r²SCAN gives iron tetranitride (FeN4) (P-1) an atomic volume of 7 A^3/atom.
Stillinger-Weber (force field) gives Hg4S3Te (Pmn21) an atomic volume of 27 A^3/atom.
PBEsol+D3 gives BiBr6Li2Na (R-3) (+0.75% biaxial strain in the (0001) plane) an atomic volume of 27 A^3/atom.
optB86b-vdW gives BiIn2Te (R-3m) an atomic volume of 30 A^3/atom.
MACE-MPA-0 (machine-learned potential) gives Cu3Sc (I4/mmm) an atomic volume of 14 A^3/atom.
When unstrained SiP (Cmc21) is measured, the volume is 20.64 Å³/atom (293 K, diffraction). optB88-vdW gives SiP (P-3m1) (-2% biaxial strain in the (0001) plane) an atomic volume of 21 A^3/atom.
WC predicts that Pd3In (Pm-3m) has an atomic volume of 16 A^3/atom.
rVV10 predicts that CH3Cl (Cmc21) (at 3 GPa) has an atomic volume of 10 A^3/atom.
rigid-ion Morse (force field) predicts that calcium magnesium dioxide (CaMgO2) (Pmmn) (+0.8% biaxial strain in the (001) plane) has an atomic volume of 12 A^3/atom.
In the lab, Sr3GeO (Pnma) shows a volume of 25.73 Å³/atom (diffraction). r2SCAN+D3(BJ) predicts that Sr3GeO (Imma) has an atomic volume of 25 A^3/atom.
GFN1-xTB (tight binding) gives Ti6N (P-31m) (+1.5% biaxial strain in the (0001) plane) an atomic volume of 16 A^3/atom.
When CdSe (P63mc) is measured, the volume is 28.05 Å³/atom (diffraction). PET-MAD-S 1.6 (machine-learned potential) gives wurtzite cadmium(II) selenide an atomic volume of 29 A^3/atom.
r²SCAN predicts that Ga4N6ScY (P3m1) has an atomic volume of 13 A^3/atom.
OFR2 predicts that MgNOSc (P4/mmm) has an atomic volume of 10 A^3/atom.
HSE gives F6HHfIn (P1) an atomic volume of 20 A^3/atom.
As measured, InNaS2 (R-3m) has a volume of 20.76 Å³/atom (diffraction). GGA-PBEsol predicts that InNaS2 (R-3m) has an atomic volume of 21 A^3/atom.
HSE predicts that GeSi6Sn (Pmm2) (at 3 GPa) has an atomic volume of 21 A^3/atom.
HSE12 predicts that GaInO8W2 (Imm2) has an atomic volume of 11 A^3/atom.
HSE predicts that Cd3Hg2S4Te (Imm2) (at 2 GPa) has an atomic volume of 27 A^3/atom.
GGA-PBEsol predicts that In4NP3 (R3m) has an atomic volume of 23 A^3/atom.
GGA-PBEsol predicts that As2CrHf (P-3m1) (-2% biaxial strain in the (0001) plane) has an atomic volume of 17 A^3/atom.
optB88-vdW predicts that HfSeTe (P3m1) has an atomic volume of 29 A^3/atom.
GGA-PBEsol gives CaLaO6TaZn (Cm) an atomic volume of 12 A^3/atom.
r²SCAN gives NaS2Tl (R-3m) an atomic volume of 22 A^3/atom.